When LaPtGaH2 [P63/mmc, hexagonal] is calculated with r2SCAN, the cell volume per atom is 14.6 Å³/atom. We ran r2SCAN on chalcopyrite LiAlTe2 and found that its formation energy E_f of the most favorable swap defect between two different elements is 1.35 eV. When Rh2O3(II)-type In2O3 is calculated with evGW0 from r²SCAN, the minimum direct band gap (evGW0) is 2.81 eV. Experimentally, In2O3 (cubic bixbyite, Ia-3) has a band gap of 2.7 eV (single crystal, photoemission). When CaNiPd3O8 [R-3m] is calculated with r2SCAN, the B0 is 86 GPa. When AcIr2Zn4 (110) [P42/mnm, tetragonal] is calculated with r2SCAN, the adsorption energy of the undissociated H2 molecule with the r²SCAN meta-GGA is -0.09 eV. We ran r2SCAN on Fe3Ir8 (10-1) [C2/m, monoclinic] and found that its specific surface energy is 2.75 J/m2. We ran HSE06 on chalcopyrite BeSnAs2 and found that its theoretical energy band gap is 1.24 eV. We ran HSE06 on Na2TaNiSe4 [C2/c, monoclinic] and found that its theoretical smallest direct band-gap energy Eg,dir is 2.45 eV and its theoretical band gap including spin-orbit coupling is 2.45 eV. When AuSnSb [P213, cubic] (nonmagnetic calculation) is calculated with r²SCAN+rVV10, the shear modulus G is 28 GPa and the Young's modulus E is 75.6 GPa. We ran r2SCAN on Ba2SrUO6 [P21/c, monoclinic] and found that its E_f is -3.35 eV atom⁻¹. When Ba2SrUO6 (perovskite type) is measured, the formation enthalpy is -3257.3 kJ/mol (298.15 K, solution calorimetry). We ran HSE06 on SrYSi4N7 [P63mc, hexagonal] and found that its HSE06 Fermi surface complexity factor for electrons is 1, its HSE06 conduction-band effective mass in the light-mass direction is 0.45 m_e, its maximum eigenvalue of the electron effective mass tensor at the HSE06 level is 0.61 m_e, its min[E_CB2(k) − E_CB1(k)] for k near the CBM (HSE06) is 0.10 eV, its assured electron complexity factor (HSE06) is 1 and its assured HSE06 electron DOS effective mass is 0.48 m_e. When schneiderhöhnite (Fe4As5O13) is calculated with r²SCAN+U, the theoretical energy band gap is 1.18 eV. We ran r²SCAN+rVV10 on a neutral Te vacancy in Cs2GeTe4 [Pnma] (Te-rich) and found that its formation energy is 0.96 eV. When Bi3Se2Br [Cmmm] is calculated with HSE06, the theoretical energy band gap is 0.00 eV. We ran HSE06+D3 on Pb23CdO24 [Amm2, orthorhombic] and found that its total magnetic moment per atom is 0.00 μ_B/atom. When Ga4GeSb2Te [I-42m, tetragonal] is calculated with DD-r²SCANH with spin-orbit coupling, the smallest vertical gap relative to the band gap Eg, both from DD-r2SCANH is 0.00 eV. When RbK3Li12Si4O16 [I4/m, tetragonal] is calculated with PBEsol, the B0 is 69 GPa. When Zr3SiO8 [I-42m, tetragonal] is calculated with the study of doping limits (r²SCAN, against HSE06's band edges), the n-type dopability limit below the conduction-band minimum (CBM) is 0.31 eV and the p-type doping limit above the VBM is 1.41 eV. We ran r2SCAN on RaSrNb4N8 [P-31m, trigonal] and found that its cell volume per atom is 17.2 Å³/atom. When Bi2S3 (100) [Pnma, orthorhombic] is calculated with r²SCAN+rVV10, the electron affinity χ from a semilocal functional is 4.25 eV and the ionization potential (semilocal DFT) is 5.76 eV. We ran r2SCAN on TcAl2 [Immm] and found that its cell volume per atom is 14.3 Å³/atom. We ran a learned potential, Reuss's bound at 300 K, on a structure that the potential relaxed and DFT didn't on W7Mo24Pt [Fm-3m, cubic] and found that its Reuss bulk modulus at room temperature from a machine-learning interatomic potential is 273.6 GPa. We ran r²SCAN+D4 on Zn8MoP8Se7S16 [Cm, monoclinic] and found that its E_f is -0.40 eV atom⁻¹. When CaTaO2N [Pmc21, orthorhombic] is calculated with r²SCAN+rVV10, the total magnetic moment per atom is 0.00 μ_B/atom. When IrP2 [P21/c] is calculated with G0W0 from r²SCAN, the theoretical G₀W₀ quasiparticle band gap is 1.21 eV. As measured, it has an optical gap of 1.1 eV (298 K). We ran r²SCAN+rVV10 on Sr2Nb5O9 [P4/mmm] and found that its calculated density is 6.32 g/cm³, its decomposition energy (negative if stable) is 13 meV per atom, its cohesive energy is 6.81 eV atom⁻¹ and its DOS at the Fermi level is 0.14 per eV per atom. When OsSn [P213] is calculated with HSE06, the theoretical smallest direct band-gap energy Eg,dir is 0.67 eV. We ran DD-r²SCANH with spin-orbit coupling on P-AuBr and found that its smallest vertical gap relative to the band gap Eg, both from DD-r2SCANH is 0.00 eV. We ran r2SCAN on YMn2GeSi [I4mm, tetragonal] and found that its total magnetic moment per atom is 0.00 μ_B/atom. We ran r2SCAN on Mg6Ir [Cmcm, orthorhombic] and found that its total magnetic moment per atom is 0.00 μ_B/atom. We ran the study of a defect (r²SCAN, against HSE06's band edges) on a B-for-Be substitution in BeZnGe2As4 [I-42m, tetragonal] and found that its formation energy of the defect with the Fermi level at mid-gap, under growth conditions that favour it is 0.55 eV. We ran HSE06 on RbSbTe2 [R-3m, rhombohedral] and found that its theoretical smallest direct band-gap energy Eg,dir is 1.64 eV and its theoretical band gap including spin-orbit coupling is 0.99 eV.